Simulation summary

Task: estimate the PBEsol result for monoclinic ordered Ta0.25Nb0.75P (space group C2, #5).
Answer: formation energy -1.09 eV/atom

Q: What does PBEsol give for Ag2CuSn (space group P3m1) (remark: doubtful: it includes the strain energy of another functional's geometry)?
A: The formation energy is 0.17 eV/atom.

Q: What does PBEsol give for Ni3TeO6 (space group R3)?
A: The formation energy is -0.86 eV/atom.
When it is measured, the formation enthalpy is -1265 kJ/mol (powder, 298 K, transpiration vapour pressure).

Q: What does LDA give for monoclinic GaAgSSe (space group Pm, #6)?
A: The formation energy is -0.33 eV/atom.

Task: estimate the MS2 result for trigonal lithium thioindate (LiInS2) (space group P3m1, #156) (remark: doubtful: it includes the strain energy of another functional's geometry).
Answer: formation energy -0.70 eV/atom

Q: What does WC give for GeS (space group P63/mmc) (remark: doubtful: it includes the strain energy of another functional's geometry)?
A: The formation energy is -0.19 eV/atom.
Measurements on GeS (orthorhombic, Pnma) find a formation enthalpy of -69 kJ/mol.

Q: What does MACE-MPA-0 (machine-learned potential) give for TiNiCuZn (space group P4mm)?
A: The formation energy is -0.21 eV/atom.

Q: What does PBEsol give for rhombohedral AlRh4Zr2Sb (space group R-3m, #166)?
A: The formation energy is -0.83 eV/atom.

Task: estimate the PET-OMat-S (machine-learned potential) result for 19H-SiC (space group P3m1).
Answer: formation energy -0.26 eV/atom
Measurements on SiC (phase not stated) find a formation enthalpy of -65.3 kJ/mol (298 K, marked uncertain).

Q: What does PBE give for monoclinic AlYSc2N4 (space group C2/m, #12)?
A: The formation energy is -1.53 eV/atom.

Task: estimate the PET-OMat-S (machine-learned potential) result for thiospinel CuIr2S4 (space group Fd-3m).
Answer: formation energy -0.38 eV/atom

Q: What does PBE give for RbLiH2O2 (space group Pm) (remark: doubtful: it includes the strain energy of another functional's geometry)?
A: The formation energy is -1.34 eV/atom.